DFT results

[PBE+D3(BJ)] Ga4SSeTe2 (space group P3m1), neutral Ga_i defect, 32-atom host supercell: largest shift of a host atom = 0.267 Å
[DFT-PBE] Si-I: volume = 20.5 Å³/atom; vs experiment: volume 20.02 Å³/atom (300 K, diffraction)
[rVV10] Bi3SbTe6 (space group Cm): volume = 35.7 Å³/atom
[DFT-PBEsol] B4N3P (space group P-43m): hole mass (harmonic mean over directions) = 0.417 m_e